First-principles data

Task: estimate the PET-OMat-S+D3(BJ) (machine-learned potential) result for ordered W0.5Mo0.5O2 [Cm, No. 8] (under 3 GPa pressure).
Answer: mean atomic volume 11.2 Å³/atom

Q: What does LDA give for AlB5P6 [Amm2, No. 38]?
A: The mean atomic volume is 16.5 Å³/atom.

Q: What does PBEsol give for Hf2TiMoO8 [Cm]?
A: The mean atomic volume is 13.4 Å³/atom.

Q: What does r2SCAN give for CO2 [P6_222, No. 180]?
A: The mean atomic volume is 8.0 Å³/atom.
Measurements on CO2 (Pa-3) find a volume of 14.82 Å³/atom (150 K, diffraction).

Q: What does r2SCAN give for cubic BaZrO3?
A: The mean atomic volume is 14.9 Å³/atom.
Experiment gives it a volume of 14.73 Å³/atom (diffraction).

Q: What does MACE-MPA-0 (machine-learned potential) give for In2AlPSb2 [P3m1, No. 156]?
A: The mean atomic volume is 30.4 Å³/atom.

Task: estimate the PBE result for rock salt HfC [Fm-3m, No. 225].
Answer: mean atomic volume 12.5 Å³/atom

Task: estimate the SCAN result for ZrCu2Au [Fm-3m, No. 225].
Answer: mean atomic volume 15.0 Å³/atom